When VRhZn (P4/nmm) is calculated with r²SCAN+D3(BJ)-ATM, the mean atomic volume is 13.3 Å3/atom.

Experiment gives CrS (P63/mmc) a volume of 14.81 Å³/atom (diffraction). When CrS (chromium(II) sulfide) (P6₃/mmc) is calculated with DFT-HSE06 (remark: not the ground state; doubtful), the mean atomic volume is 16.7 Å3/atom.

We ran rev-vdW-DF2 on SiCl₄ (silicon tetrachloride) (C2/c) (pressure: 3 GPa) and found that its mean atomic volume is 22.6 Å3/atom.

When LiAuH₂ (R-3m) is calculated with DFT-PBEsol, the mean atomic volume is 10.0 Å3/atom.

We ran r²SCAN+SOC on Sn2PbSi (P-6m2) (-3% uniaxial strain along [0001]) and found that its mean atomic volume is 31.8 Å3/atom.

When B4PBiSb2 (R3m) is calculated with DFT-r2SCAN, the mean atomic volume is 17.1 Å3/atom.

When Li3InAl2Se6 (I-4) is calculated with optB88-vdW, the mean atomic volume is 24.6 Å3/atom.

We ran PBEsol+D3 on Al₃PSb₂ (Imm2) and found that its mean atomic volume is 25.9 Å3/atom.

When CaGe₂Te₃ (Immm) is calculated with DFT-PBEsol, the mean atomic volume is 27.8 Å3/atom.

We ran DFT-HSE06 on Ca2P (I41/amd) and found that its mean atomic volume is 34.0 Å3/atom.

We ran DFT-HSE06 on VW (Cmmm) and found that its mean atomic volume is 14.5 Å3/atom.

We ran vdW-DF3-opt2 on Zr2SSeTe2 (P3m1) (+0.5% uniaxial strain along [11-20]) and found that its mean atomic volume is 26.9 Å3/atom.

We ran DFT (LDA) on FeIr₂Mg₃ (P4/mmm) (remark: not the ground state) and found that its mean atomic volume is 14.3 Å3/atom.

We ran DFT-HSE06 on Ca2Pt5AuAl4 (Cmmm) and found that its mean atomic volume is 17.9 Å3/atom.

Measurements on InP (F-43m) find a volume of 25.27 Å³/atom (diffraction). When zinc-blende InP (F-43m) is calculated with r²SCAN+D3(BJ), the mean atomic volume is 25.4 Å3/atom.

We ran r²SCAN+SOC on TaTi₂N₃ (P31m) and found that its mean atomic volume is 12.4 Å3/atom.

We ran AM05 on TiPdNiSn (F-43m) and found that its mean atomic volume is 15.1 Å3/atom.

When NbMo₂ (Cmcm) is calculated with DFT-r2SCAN, the mean atomic volume is 16.4 Å3/atom.

We ran mBEEF on ScGaAl2N4 (Pmm2) (+1% biaxial strain in the (001) plane) and found that its mean atomic volume is 11.7 Å3/atom.

When ZrZnCoAl (F-43m) is calculated with DFT-PBEsol, the mean atomic volume is 14.5 Å3/atom.

We ran DFT-HSE06 on CdZn₃S₃Te (P3m1) (pressure: 2 GPa) and found that its mean atomic volume is 22.8 Å3/atom.

Experimentally, CuGaCl4 (P-42c) has a volume of 24.90 Å³/atom (288 K, diffraction). When CuGaCl4 (I-4) is calculated with optB88-vdW (remark: doubtful: it relaxed to a cell whose proportions differ from the given one's by over 8%), the mean atomic volume is 24.0 Å3/atom.

When In₃Ga₂P₄As (Imm2) (-0.5% isotropic strain within the (001) plane) is calculated with DFT-PBEsol, the mean atomic volume is 23.6 Å3/atom.

When MoCo (P4/mmm) (+2% isotropic strain within the (001) plane) is calculated with DFT-HSE06, the mean atomic volume is 12.8 Å3/atom.

When IrRhPt₁₀ (I4/mmm) is calculated with DFT-HSE06, the mean atomic volume is 14.9 Å3/atom.

As measured, unstrained Ag3Sn (Pmmn) has a volume of 18.49 Å³/atom (diffraction). When orthorhombic Ag₃Sn (-1.5% [010] uniaxial strain) is calculated with DFT-PBEsol, the mean atomic volume is 18.1 Å3/atom.

In experiments on Ag2CO3 (P21/m), the volume is 12.57 Å³/atom (diffraction). When monoclinic silver carbonate is calculated with PET-OMat-S+D3(BJ) (machine-learned potential), the mean atomic volume is 12.5 Å3/atom.

We ran mBEEF on YHf₂N₃ (P-3m1) (-2% [0001] uniaxial strain) and found that its mean atomic volume is 12.1 Å3/atom.

We ran DFT-r2SCAN on Al₆N₂PAs₃ (P3m1) and found that its mean atomic volume is 18.0 Å3/atom.

When S (R-3) is measured, the volume is 24.10 Å³/atom (diffraction). We ran SevenNet-l3i5+D3(BJ) (machine-learned potential) on rhombohedral sulfur (remark: doubtful: it relaxed to a cell whose proportions differ from the given one's by over 8%) and found that its mean atomic volume is 22.1 Å3/atom.

In the lab, unstrained Ag (Fm-3m) shows a volume of 17.05 Å³/atom (293 K, diffraction). When fcc silver (-0.75% isotropic strain within the (110) plane) is calculated with PET-OMAD-S (machine-learned potential), the mean atomic volume is 16.5 Å3/atom.

When Sc₃AlN (P6₃/mmc) is calculated with DFT-HSE06, the mean atomic volume is 17.7 Å3/atom.